First-principles data

crystal	space group	theory	remark	result	measured
Ca4CoO5	R-3m	r2SCAN+U	the magnetic order is undecided	maximum local moment m_max 2.65 μB; min(E_non-FM) − E_FM -0.3 meV per magnetic atom	-
Fe3GaO6	Pna21	r2SCAN+U	-	maximum local moment m_max 3.91 μB; net magnetization 0.55 T; min(E_non-FM) − E_FM -172 meV per magnetic atom	-
CuFeF6	P21/c, monoclinic	r2SCAN+U	-	maximum local moment m_max 4.12 μB; net magnetization 0.89 T	-
LuNiO3 perovskite	P21/c, monoclinic	r2SCAN+U	-	maximum local moment m_max 1.49 μB; net magnetization 0.23 T; min(E_non-FM) − E_FM 15 meV per magnetic atom	ordered moment = 0.7 μB (monoclinic P21/n, for Ni, smaller-moment Ni site, charge-ordered)
ScMgMn6Ge5	R3m	DFT-r2SCAN	-	maximum local moment m_max 3.24 μB; net magnetization 0.00 T; absolute DOS spin polarization at E_F 0.0 %; min(E_non-FM) − E_FM -44 meV per magnetic atom	-
MnTaN2	R-3m, rhombohedral	DFT-r2SCAN	-	maximum local moment m_max 4.00 μB; net magnetization 1.11 T; absolute DOS spin polarization at E_F 46 %; min(E_non-FM) − E_FM 31 meV per magnetic atom	-
Cs2MgCrCl6	C2/m, monoclinic	r2SCAN+U+rVV10	-	maximum local moment m_max 3.45 μB; net magnetization 0.00 T; min(E_non-FM) − E_FM -1 meV per magnetic atom	-
KPbNbTcO6	P4mm, tetragonal	DFT-r2SCAN	-	maximum local moment m_max 1.48 μB; net magnetization 0.00 T; min(E_non-FM) − E_FM -338 meV per magnetic atom	-
WO2	P42/mnm, tetragonal	r2SCAN+U	-	maximum local moment m_max 1.01 μB; net magnetization 0.67 T; absolute DOS spin polarization at E_F 100 %; min(E_non-FM) − E_FM 39 meV per magnetic atom	-
NaMoOF2	Imma	DFT-r2SCAN	-	maximum local moment m_max 1.47 μB; net magnetization 0.00 T; min(E_non-FM) − E_FM -205 meV per magnetic atom	-
Co3GeO6	R3, rhombohedral	DFT-r2SCAN	-	maximum local moment m_max 2.73 μB; net magnetization 0.00 T; min(E_non-FM) − E_FM -8 meV per magnetic atom	-
Eu2SiO4	P21/m	DFT-r2SCAN	-	maximum local moment m_max 6.77 μB; net magnetization 1.60 T; min(E_non-FM) − E_FM 4 meV per magnetic atom	Eu2SiO4 (P21/c): ordered moment = 6.45 μB (for Eu, saturation magnetization per Eu ion); Eu2SiO4 (orthorhombic, Pnma): saturation moment per atom = 1.71 μB (powder, 0 K)